The (110) surface of W5As4 in No. 87 (6.8 Å thick layer) was studied in HISS (remark: doubtful: it includes the strain energy of another functional's geometry), where its surface formation energy equals 1.37 J/m^2.
Within DFT (r2SCAN), a neutral vacant F site (VF) (site 1 of 3) in MgInF5 in No. 15 (28 atoms per supercell) (remark: doubtful: differences from other cells or methods may come from unequal k-meshes, smearings or other settings) is found to have a maximum site-projected spin moment of 0.144 μB.
A neutral vacant Au site (VAu) (next to 3 As) in Sr2Au2PAs in No. 187 (24 atoms per supercell) was studied in DFT (r2SCAN), where its average outward displacement of the defect's nearest neighbors equals -0.095 angstrom and its largest host-atom relaxation distance equals 0.095 angstrom.
The (11-20) surface of Co2AgCu in No. 166 (7.7 Å thick layer) was studied in DFT-PBEsol, where its surface formation energy equals 1.64 J/m^2.
The (001) surface of TiVO4 in No. 12 (6.2 Å thick layer) was studied in hybrid DFT (HSE06), where its ionisation energy equals 7.64 eV.
The (100) surface of IrPdGe2 in Pmn21 (5.4 Å film) was studied in DFT (LDA), where its calculated band gap Eg equals 0.00 eV.
Within hybrid DFT (HSE06), the (010) surface of HfAu5 in C2/m (7.9 Å film) (remark: doubtful: it includes the strain energy of another functional's geometry) is found to have a surface formation energy of 1.40 J/m^2.
The (010) surface of Ba4SbI5 in No. 12 (10.1 Å thick layer) was studied in optPBE-vdW, where its calculated minimum direct band gap equals 1.202 eV.
Within optB88-vdW, a thin film exposing the (001) face of La2Rh2Zn (around 12 Å in thickness, indices relative to the ordered structure's axes, outermost Rh exchanged for Cu) is found to have a N(E) within ~0.2 eV of EF of 0.758 states/eV per atom.
Within hybrid DFT (HSE06), a Li-on-In substitution (LiIn) in thortveitite-type In2Ge2O7 in No. 12 (substituted fraction x = 1/6) is found to have a substitution energy E_sub of 4.68 eV.
An As-on-P substitution (AsP) in PdWP2 in No. 194 (substituted fraction x = 1/16) was studied in r2SCAN+SOC, where its substitution energy E_sub equals 0.57 eV.
ordered Sn0.3125Ge0.5625Si0.125 in No. 8 was studied in DFT (LDA), where its N(E) within ~0.4 eV of EF equals 0.097 states/eV per atom.
beta-cristobalite SiO2 in No. 122 was studied in MACE-MPA-0 (machine-learned potential), where its G_Hill equals 30.13 GPa, its isotropic Young's modulus in the Voigt–Reuss–Hill (VRH) scheme equals 64.40 GPa, its C11 equals 89.44 GPa, its C12 equals -40.70 GPa, its C13 equals 14.06 GPa and its C33 equals 86.52 GPa. In experiments on SiO2 (amorphous), the shear modulus is 31.3 GPa (293 K). In experiments on SiO2 (amorphous, fused silica), the Young's modulus is 72 GPa (fibre).
A thin film exposing the (010) face of PtAg3 (~8 Å slab cut parallel to {110} of the cubic parent structure, with Au occupying the outermost Ag sites) was studied in DFT (r2SCAN), where its calculated band gap Eg equals 0.00 eV.
MgGeO3 ilmenite was studied in hybrid DFT (HSE06), where its mean atomic volume equals 9.7 Å³ per atom. In experiments on MgGeO3 (R-3), the volume is 9.67 Å³/atom (diffraction).
The (101) surface of Ti3WCo2 in No. 123 (11.5 Å thick layer) was studied in hybrid DFT (HSE06) (remark: doubtful: it includes the strain energy of another functional's geometry), where its surface formation energy equals 2.80 J/m^2.